Simulation summary

Formula & Space group & System & lab value & Theory & Remark & Result \\
\hline
Cr2Ir & Fd-3m & +1% biaxial strain in the (001) plane & - & DFT (PBEsol) & - & calculated bandgap energy 0.00 eV \\
rhombohedral Y₃GaAl₃P₇ & R3m & - & - & PET-MAD-S 1.6 (machine-learned potential) & - & formation enthalpy -0.83 eV/atom \\
rhombohedral Fe₄CoIn₂ & R3̄m & +1.5% strain applied along the [0001] axis & - & SCAN+rVV10 & - & magnetic moment per atom 1.63 μB per atom \\
oxammite (C₂H₁₀N₂O₅) & - & pressure: 4 GPa & C2H10N2O5 (P21212) at ambient pressure: volume = 8.30 Å³/atom (diffraction) & HSE06+D3(BJ) & - & atomic volume 7.1 Å3/atom \\
tetragonal PtPdAgGa & P4mm & - & - & PET-OMAD-S (machine-learned potential) & without LO-TO splitting & highest-frequency Γ mode without LO–TO splitting 223 cm-1 \\
hexagonal SrCd₃Ga₂ & P6/mmm & - & - & AM05 & - & formation enthalpy -0.25 eV/atom \\
trigonal InAl₂NP₂ & P3m1 & - & - & DFT (PBEsol) & - & formation enthalpy -0.32 eV/atom \\
monoclinic SrSn₂NiF₈ & P2/m & - & - & DFT (PBEsol) & - & magnetic moment per atom 0.17 μB per atom \\
rhombohedral CaSiCl₆ & R3̄ & - & - & DFT (r2SCAN) & - & atomic volume 23.7 Å3/atom \\
tetragonal Au₂Ag₃ & I4/mmm & - & - & SCAN & doubtful: it includes the strain energy of another functional's geometry & energy per atom referenced to the R3̄m structure -15.70 meV/atom \\
orthorhombic Co₄PtFe & Pmm2 & - & - & DFT (PBEsol) & - & mean density of states in a window of roughly ±0.2 eV centred on E_F 0.981 states/eV per atom; spin polarisation in the vicinity of the Fermi level -63.59 %; maximum site-projected spin moment 2.631 μ_B; M_orb for the most magnetic atomic species 0.064 μ_B \\
trigonal Al₂TeO₆ & P3̄1m & - & - & DFT (PBEsol) & - & formation enthalpy -2.20 eV/atom \\
rhombohedral Pb₃ZnSe₂Te₂ & R3̄m & - & - & DFT (r2SCAN) & - & calculated direct band gap 0.752 eV \\
tetragonal TaP & I4₁md & +0.8% strain applied along the [110] axis & unstrained TaP (I41md): band gap = 0 eV (metallic, no gap) & WC & - & calculated bandgap energy 0.00 eV \\
orthorhombic BaPbNCl & Pmm2 & pressure: 6 GPa & - & hybrid DFT (HSE06) & - & calculated bandgap energy 0.00 eV \\
rhombohedral ZnTlN₃O₆ & R3 & cell parameters taken from CdTlN₃O₆ & - & DD-RSH-CAM & - & calculated direct band gap 6.240 eV \\